Computed values

GGA-PBEsol gives AgHfGe [I4/mmm] a formation energy from the elements of -0.44 eV/atom.

Experimentally, unstrained Bi2S3 (Pnma) has a volume of 25.35 Å³/atom (diffraction). PBE+D3(BJ) predicts that bismuth sulfide [R-3m] ([11-20] axis strained uniaxially by -2%) has a volume of 25.2 Å³ per atom.

GGA-PBEsol predicts that TaNbSb2O10 [Pm] (-1.2% biaxial strain in the (001) plane) has a longest Nb bond length in the first coordination shell of 2.193 Å and a strain perpendicular to the (001) plane of 0.575 %.

GGA-PBEsol predicts that ScInAlN3 [I4mm] has a formation energy from the elements of -0.97 eV/atom.

GGA-PBEsol predicts that Si6Ge5Sn [P3m1] ([0001] axis strained uniaxially by +2%) has a DOS near EF (about ±0.4 eV) of 0.090 states/eV per atom, a ΔE vs. the undeformed cell of 3.959 meV atom⁻¹ and a σ_uniaxial (tensile > 0) of 2.741 GPa.

GGA-PBE gives Mo2K3OBr10 [I4/mmm] a volume of 33.0 Å³ per atom.

GGA-PBEsol gives Ni2GaBi [Pmc21] (+2.4% uniaxial strain along [001]) a DOS near EF (about ±0.2 eV) of 0.360 states/eV per atom, a ΔE vs. the undeformed cell of 0.973 meV atom⁻¹ and a σ_uniaxial (tensile > 0) of 0.826 GPa.

HSE03 gives HfAl2BaO6 [R32] a calculated bandgap energy of 4.51 eV.

In experiments on CsCl (Pm-3m), the highest zone-centre phonon is 101 cm⁻¹ (film, far-infrared transmission). SCAN gives rock-salt CsCl [Fm-3m] (remark: without LO-TO splitting) a highest Γ-point phonon frequency of 83 cm^-1.

PBE+D3(BJ) predicts that SnGaLu [Imma] has a volume of 22.6 Å³ per atom.

GGA-PBE gives Zn3Be3S4Se2 [Cm] ([001] axis strained uniaxially by -0.5%) a volume of 18.2 Å³ per atom.

PET-OMat-S (machine-learned potential) predicts that Heusler Pd2MnGe [Fm-3m] (remark: without LO-TO splitting) has a highest Γ-point phonon frequency of 191 cm^-1.

PET-OMat-S (machine-learned potential) predicts that NiTiGe2Si2 [C2] (at p = 10 GPa) has a volume of 13.5 Å³ per atom.

PBE+D3(BJ) gives NbYSe4 [P-6m2] (in the unit cell of BiNbSe4) an average nearest-neighbour interatomic distance of 2.725 Å and a mean bond length between the Y site and its 6 nearest neighbours of 2.819 Å.

LDA predicts that CuAu-I Al0.5Ga0.5As ([100] axis strained uniaxially by -0.5%) has a ΔE vs. the undeformed cell of 0.208 meV atom⁻¹ and a σ_uniaxial (tensile > 0) of -0.586 GPa.

GGA-PBEsol predicts that Ba2TiSnO6 [P4/mmm] (+2% biaxial strain in the (100) plane) has a volume of 13.7 Å³ per atom.

As measured, Co2P (Pnma) has a volume of 10.92 Å³/atom (diffraction). MACE-MPA-0 (machine-learned potential) gives Co2P [Fm-3m] a volume of 11.3 Å³ per atom.

In experiments on CsICl2 (R-3m), the volume is 35.27 Å³/atom (diffraction). RPBE gives cesium dichloroiodide [R-3m] (remark: doubtful: it relaxed to a cell whose proportions differ from the given one's by over 8%) a volume of 46.6 Å³ per atom.

GGA-PBE gives AlBN2 [P-4m2] (+1% (100) biaxial strain) an ε(0) of 11.0.

GGA-PBEsol gives ordered Zr0.75Ti0.25O2 [Amm2] (remark: doubtful) a directionally averaged hole effective mass (harmonic mean) of 1.655 m0.

PET-OMat-S (machine-learned potential) gives Ni4Al3Sn [Im-3m] (remark: without LO-TO splitting) a highest Γ-point phonon frequency of 307 cm^-1.

rev-vdW-DF2 predicts that arsenic monosulfide [P6_3mc] has a DOS near EF (about ±0.2 eV) of 0.694 states/eV per atom, an average electron speed at the Fermi level of 3.859 10⁵ m/s and an energy per atom referenced to the P21/c structure of 492.2 meV atom⁻¹.

Experiment gives unstrained Co2B (I4/mcm) a saturation moment per atom of 0.5222 μB (single crystal, easy-axis spontaneous magnetization from Arrott-Belov plots). LDA predicts that dicobalt boride [I4/mcm] (+1% (001) biaxial strain) (remark: doubtful) has a net magnetization of 0.46 μB/atom.

GGA-PBE predicts that Na2TaNbO6 [P4/m] has a length of lattice vector a of 5.542 Å, a lattice parameter c of 3.985 Å, a density ρ of 5.641 g/cm³, an average nearest-neighbour interatomic distance of 2.104 Å, a shortest Na–neighbor distance in the first coordination shell of 2.548 Å and a longest Na bond length in the first coordination shell of 3.066 Å.